crystal  space group  functional  average volume per atom [Å3/atom]  observed
high-temperature clinoenstatite (MgSiO3)  C2/c  DFT-r2SCAN  11  MgSiO3 (Pbca): volume = 10.42 Å³/atom (diffraction)